Computed values

With PET-MAD-S 1.6 (machine-learned potential), we obtain for Ge a bulk elastic modulus of 60 GPa. In the lab, it shows a bulk modulus of 77.2 GPa (diamond, 298 K).
Calculations on rutile SnO2 in P42/mnm (started as Imma) with LDA yield an elastic stiffness coefficient c44 of 83.50 GPa and an energy difference ΔE vs. the rutile-type polymorph of -0.08 meV atom⁻¹. In experiments on it, the C44 is 103.1 GPa (single crystal, 300 K).